Computed values

Within r2SCAN+rVV10, orthorhombic Ag3Sn is found to have a N(E) within ~0.2 eV of E_F of 0.278 states/eV per atom.

InGa2As2Sb (I-4m2) was studied in hybrid DFT (HSE06), where its theoretical minimum direct energy gap equals 0.530 eV.

Ti2PtAg (P4/mmm) was studied in PET-OMat-S (machine-learned potential) (remark: without LO-TO splitting), where its highest phonon wavenumber at q = 0 (without LO–TO splitting) equals 242 cm^-1.

Within DFT (r2SCAN), Nb2ZrTi2N5 (Cm) is found to have a N(E) within ~0.2 eV of E_F of 0.388 states/eV per atom.

Within HSE06@PBE, SrCaO2 (R-3m) (at 4 GPa) is found to have a theoretical minimum direct energy gap of 5.431 eV.

TaMn4Al8 (I4/mmm) was studied in BLYP, where its N(E) within ~0.4 eV of E_F equals 0.798 states/eV per atom.

Within hybrid DFT (HSE06), Sn2SSe (P3m1) is found to have a theoretical band gap E_g of 0.00 eV.

PbMgSe2 (P3m1) (under an applied pressure of 2 GPa) was studied in DFT-PBE, where its theoretical band gap E_g equals 0.97 eV.

Within PW91, NbMoGa10 (R-3) (on the lattice of NbMoAl10) is found to have a theoretical band gap E_g of 0.00 eV.

Cs4BiNbBr12 (R-3m) was studied in PET-OMat-S (machine-learned potential), where its Hill-averaged shear modulus G_H equals 2.64 GPa, its Young's modulus (Voigt–Reuss–Hill average) equals 6.62 GPa, its C11 equals 9.85 GPa, its C12 equals 3.82 GPa, its C13 equals 1.97 GPa and its C33 equals 6.54 GPa.

SnSi6C7 (R3m) was studied in DFT-PBE, where its m_e* equals 0.44 m_e.

Within LAK, HfMoS5 (I4mm) is found to have a N(E) within ~0.2 eV of E_F of 0.510 states/eV per atom.

Within DFT-PBE, InGaAsSb (R3m) ((0001) plane strained biaxially by +1.2%) is found to have a N(E) within ~0.2 eV of E_F of 0.112 states/eV per atom, an E_strain of 2.247 meV per atom and a mean in-plane stress (negative in compression) of 1.001 GPa.

Ta3SbO10 (Pmm2) (+2.4% uniaxial strain along [001]) was studied in DFT-PBEsol, where its m_e* equals 0.63 m_e.

Within DFT-PBEsol, GaAlSe3 (Pmn21) is found to have a D_calc of 4.272 g/cc, a mean nearest-neighbour distance of 2.372 Å, a lattice parameter along the a axis of 3.849 Å, a cell length b of 5.692 Å, a cell parameter along the c axis of 11.84 Å and a mean first-shell distance ⟨R⟩ for the Se site of 2.421 Å.

Within HSE06@PBE, Ga2TeS (Ima2) ((001) plane strained biaxially by +1.5%) is found to have a theoretical band gap E_g of 0.61 eV.

NiZnInSb (P3m1) was studied in DFT (r2SCAN), where its N(E) within ~0.2 eV of E_F equals 0.369 states/eV per atom and its Fermi velocity averaged over the Fermi surface equals 8.013 10⁵ m/s.

YAl2GaN4 (I4/mmm) was studied in DFT (r2SCAN), where its harmonic average of the effective mass of holes over crystal directions equals 0.460 m_e.

Experimentally, unstrained NaAlTe2 (I4/mcm) has a = 8.31 Å. Within DFT-PBEsol, NaAlTe2 (I4/mcm) ((001) plane strained biaxially by -1.5%) is found to have a lattice parameter along the a axis of 7.998 Å, a cell parameter along the c axis of 6.808 Å, a D_calc of 4.654 g/cc, a mean nearest-neighbour distance of 2.833 Å, a distance from tellurium to the closest atom in its first coordination shell of 2.645 Å and a d_max from Te to its first coordination shell of 2.645 Å.

V3Ni (Pm-3n) was studied in DFT-PBEsol, where its N(E) within ~0.2 eV of E_F equals 1.342 states/eV per atom.

La2RuAlO6 (Fm-3m) was studied in MACE-MPA-0 (machine-learned potential) (remark: without LO-TO splitting), where its highest phonon wavenumber at q = 0 (without LO–TO splitting) equals 712 cm^-1.

Ba2HgFeS4 (P4/mmm) ((110) plane strained biaxially by +1%, remaining dimensions unchanged) was studied in DFT-PBEsol, where its magnetic moment per atom equals 0.40 μB/atom.

Within PBE0@PBE, a sheet of Zr2SSe3 is found to have an electron affinity of 4.41 eV.

Within DFT-PBE, a sheet of WTeO6 (remark: doubtful) is found to have a N(E) within ~0.2 eV of E_F of 0.199 states/eV per atom.